Calculated properties

MS0 predicts that dizirconium silicide (Zr2Si) in I4/mcm has a V/N of 19.4 A^3/atom. As measured, it has a volume of 19.29 Å³/atom (diffraction).
TM predicts that delafossite silver aluminate in R-3m ((10-10) biaxial strain, ε = +1.6%) has a V/N of 11.3 A^3/atom. Measurements on unstrained AgAlO2 (P63/mmc) find a volume of 11.09 Å³/atom (diffraction).
r2SCAN predicts that ScTiZn in P4/nmm has a V/N of 18.3 A^3/atom.
PET-OMAD-S (machine-learned potential) gives V3MoN4 in P-6m2 a bulk modulus B0 of 324 GPa.
PBEsol predicts that Cd4Mg3Se2Te5 in R3m (at the lattice parameters of Hg4Mg3Se2Te5) has a calculated VBM–CBM gap of 0.61 eV.
r2SCAN gives CaK4Se2SnTe2 in Pm (at the lattice parameters of K4SnPbSe2Te2) (remark: without LO-TO splitting) a highest Γ-point phonon frequency of 271 cm^-1.
r2SCAN predicts that Nb6NiRh in Pm-3 has an E_form of -0.20 eV per atom.
r2SCAN gives AgS2Sc in P-421m a hole effective mass (harmonic mean over directions) of 0.600 mₑ and a maximum zone-centre vibrational frequency of the computational cell of 312.0 cm^-1.